Calculated properties

Cu2NiPt [P4/mmm]; EAM (force field) (remark: without LO-TO splitting); highest optical phonon frequency at Γ: 278 cm⁻¹
TaRuIrAl [Pmmm]; MACE-MPA-0 (machine-learned potential) (remark: without LO-TO splitting); highest optical phonon frequency at Γ: 285 cm⁻¹
Ag4Zn2Si2Se3S5 [P1]; DFT-PBEsol (remark: without LO-TO splitting); highest optical phonon frequency at Γ: 498 cm⁻¹
CsRbWF6 [P3m1]; DFT-r2SCAN (remark: without LO-TO splitting); highest optical phonon frequency at Γ: 602 cm⁻¹
β-cristobalite SiO2 [I-42d], -2% uniaxial strain along [110]; DFT-PBEsol (remark: without LO-TO splitting); highest optical phonon frequency at Γ: 1102 cm⁻¹ [experiment: unstrained SiO2 (rutile (stishovite), P42/mnm): highest zone-centre phonon 967 cm⁻¹ (Raman scattering)]
trigonal BaSi2, +2.4% uniaxial strain along [0001]; DFT-HSE06 (remark: without LO-TO splitting); highest optical phonon frequency at Γ: 413 cm⁻¹ [experiment: BaSi2 (orthorhombic, Pnma): highest zone-centre phonon 486 cm⁻¹ (film, Raman microscopy)]
Sb4AlNAs4 [I-4], +1% uniaxial strain along [110], other dimensions held; DFT-r2SCAN (remark: without LO-TO splitting); highest optical phonon frequency at Γ: 390 cm⁻¹
Cu2HgPbS4 [I-42m], on the lattice of Cu2HgGeS4; DFT-PBEsol (remark: without LO-TO splitting); highest optical phonon frequency at Γ: 346 cm⁻¹
Hf2AlSi2 [Immm]; HSE03 (remark: without LO-TO splitting); highest optical phonon frequency at Γ: 451 cm⁻¹
BaSeBr [Immm], -1.5% uniaxial strain along [010]; DFT-r2SCAN (remark: without LO-TO splitting); highest optical phonon frequency at Γ: 273 cm⁻¹
Mg2PbSnS4 [P2/m]; DFT-PBEsol (remark: without LO-TO splitting); highest optical phonon frequency at Γ: 264 cm⁻¹
Ti4Ta4CrMo [P-1], -2.4% biaxial strain in the (001) plane; DFT-PBEsol (remark: without LO-TO splitting); highest optical phonon frequency at Γ: 253 cm⁻¹
TlGa2Al3As6 [P3m1]; GFN1-xTB (tight binding) (remark: without LO-TO splitting); highest optical phonon frequency at Γ: 348 cm⁻¹
BaPbLu4O8 [Amm2], -3% biaxial strain in the (001) plane; DFT-PBEsol (remark: without LO-TO splitting); highest optical phonon frequency at Γ: 611 cm⁻¹
CaAg2Ge2 [I4/mmm], -2% uniaxial strain along [110]; DFT-PBEsol (remark: without LO-TO splitting); highest optical phonon frequency at Γ: 261 cm⁻¹
NbNi2Mg [P4/mmm]; SevenNet-0 (machine-learned potential) (remark: without LO-TO splitting); highest optical phonon frequency at Γ: 309 cm⁻¹
Hf2V2N3 [I4/mmm]; MACE-MPA-0 (machine-learned potential) (remark: without LO-TO splitting); highest optical phonon frequency at Γ: 713 cm⁻¹
MgCd7SSe7 [P3m1], -1.5% biaxial strain in the (0001) plane; DFT-PBEsol (remark: without LO-TO splitting); highest optical phonon frequency at Γ: 307 cm⁻¹
BaIn4Bi2 [C2/m]; DFT-HSE06 (remark: without LO-TO splitting); highest optical phonon frequency at Γ: 129 cm⁻¹
Rh2AgGe [P4/mmm]; DFT-r2SCAN (remark: without LO-TO splitting); highest optical phonon frequency at Γ: 266 cm⁻¹
WMoSi2C4 [P3m1], +2% uniaxial strain along [0001], other dimensions held; PET-OMat-S (machine-learned potential) (remark: without LO-TO splitting); highest optical phonon frequency at Γ: 759 cm⁻¹
ordered Ca0.25Sr0.75S [P4/mmm]; DFT-r2SCAN (remark: without LO-TO splitting); highest optical phonon frequency at Γ: 283 cm⁻¹
SnS2 [Ibam]; rVV10 (remark: without LO-TO splitting); highest optical phonon frequency at Γ: 368 cm⁻¹ [experiment: SnS2 (P-3m1): highest zone-centre phonon 339 cm⁻¹ (single crystal, room-temperature far-infrared reflectivity)]
AgZn2InO4 [I-42m], -2% uniaxial strain along [110]; PET-MAD-S 1.6 (machine-learned potential) (remark: without LO-TO splitting); highest optical phonon frequency at Γ: 583 cm⁻¹